Simulation summary

## α-CsCl, +1.5% equibiaxial strain in (001)
PBE0 results
calculated E<sub>g</sub>^dir: 6.919 eV
experiment: unstrained CsCl (Pm-3m): band gap 8.3 eV

## zinc blende ZnSe (F-43m), +1% equibiaxial strain in (001)
PET-OMat-S (machine-learned potential) results
atomic volume: 24 Å3/atom
experiment: unstrained ZnSe (F-43m): volume 22.76 Å³/atom (diffraction)

## GeC (R-3m)
PET-OMat-S (machine-learned potential) results
incompressibility: 124 GPa

## chalcopyrite ZnSiAs<sub>2</sub>
r2SCAN meta-GGA results
atomic volume: 21 Å3/atom

## Cs<sub>2</sub>PdF<sub>6</sub> (Fm-3m), under uniaxial strain of -2% in the [111] direction
GGA-PBEsol results
calculated E<sub>g</sub>^dir: 2.316 eV

## KLaTi<sub>2</sub>O<sub>6</sub> (Fm-3m)
r2SCAN meta-GGA results
atomic volume: 12 Å3/atom

## SnPtS<sub>4</sub> (P2/m), under biaxial strain of +1% in the (100) plane, other dimensions fixed
PBE+D3(BJ) results
remark: without LO-TO splitting
highest optical phonon frequency at Γ: 327 cm^-1

## MgZnO<sub>2</sub> (Pm)
GGA-PBE results
average electron effective mass: 0.27 m0

## MnTe (Cmcm), under uniaxial strain of -3% in the [010] direction
MACE-MPA-0 (machine-learned potential) results
remark: doubtful: it relaxed to a cell whose proportions differ from the given one's by over 8%
atomic volume: 24 Å3/atom
experiment: unstrained MnTe (P63/mmc): volume 24.89 Å³/atom (diffraction)

## Ni<sub>2</sub>PCl (P-4m2), under biaxial strain of +3% in the (001) plane, other dimensions fixed
MACE-MPA-0 (machine-learned potential) results
ΔE vs. the undeformed cell: 8.958 meV atom⁻¹
average in-plane stress (σ<sub>xx</sub> + σ<sub>yy</sub>)/2 (tensile > 0): 2.860 GPa

## hexagonal close-packed Al
r2SCAN meta-GGA results
lowest optical phonon frequency at Γ (imaginary shown as negative): 157.0 cm^-1

## LiBr (P6<sub>3</sub>/mmc), under biaxial strain of -3% in the (10-10) plane, other dimensions fixed
GGA-PBE results
static ε<sub>r</sub>: 11
experiment: unstrained LiBr (Fm-3m): static permittivity 13.2 (table mostly at 300 K)

## GeS, sheet
GGA-PBEsol results
ionisation energy: 4.6 eV

## MgCuBiBr (P4/mmm)
GGA-PBE results
density of electronic states g(E) within roughly 0.2 eV on either side of the Fermi level: 0.559 states/eV per atom
average Fermi velocity: 4.758 10⁵ m/s

## YSc<sub>4</sub>N<sub>5</sub> (I4/mmm)
r2SCAN meta-GGA results
a: 3.254 angstrom
cell length c: 22.88 angstrom
theoretical density: 4.646 g/cc
average nearest-neighbor distance: 2.222 angstrom

## L12 YPt<sub>3</sub>
GGA-PBE results
atomic volume: 17 Å3/atom
experiment: volume 16.93 Å³/atom (diffraction)

## ZrWSe<sub>8</sub> (P422)
PET-OMat-S (machine-learned potential) results
remark: without LO-TO splitting
highest optical phonon frequency at Γ: 238 cm^-1

## In<sub>3</sub>GaSe<sub>3</sub>S (P3m1), -1% equibiaxial strain in (0001)
HSE06 hybrid DFT results
calculated E<sub>g</sub>^dir: 1.438 eV

## Cu<sub>2</sub>InAlO<sub>4</sub> (P-3m1), +3% equibiaxial strain in (10-10)
GW (G₀W₀@PBEsol) results
calculated energy gap: 1.5 eV

## AuNiIn<sub>8</sub> (C222)
WC results
remark: doubtful: it includes the strain energy of another functional's geometry
formation energy per atom: -0.1 eV/atom

## NbMo<sub>3</sub>S<sub>8</sub> (P-6m2)
DFT-LDA results
density of electronic states g(E) within roughly 0.4 eV on either side of the Fermi level: 0.190 states/eV per atom

## Ti (Fm-3m)
GGA-PBEsol results
theoretical density: 4.766 g/cc
average nearest-neighbor distance: 2.868 angstrom
a: 4.056 angstrom
mean bond length between the Ti site and its 12 nearest neighbours: 2.868 angstrom
experiment: Ti (fcc, Fm-3m): a = 4.116 Å (film, nanostructure, nanocrystalline, ECR plasma sputtered on NaCl, X-ray and electron diffraction); Ti (phase not stated): density 4.51 g/cm³ (one of several solid forms)

## TaNbN<sub>2</sub> (Pmm2), +2% equibiaxial strain in (010)
r2SCAN meta-GGA results
remark: doubtful
density of electronic states g(E) within roughly 0.2 eV on either side of the Fermi level: 0.037 states/eV per atom

## Fe<sub>2</sub>Pt<sub>3</sub>PdNi<sub>2</sub> (Pmm2), under uniaxial strain of -2.4% in the [001] direction
MACE-MPA-0 (machine-learned potential) results
ΔE vs. the undeformed cell: 4.029 meV atom⁻¹
uniaxial stress (tension positive): -3.763 GPa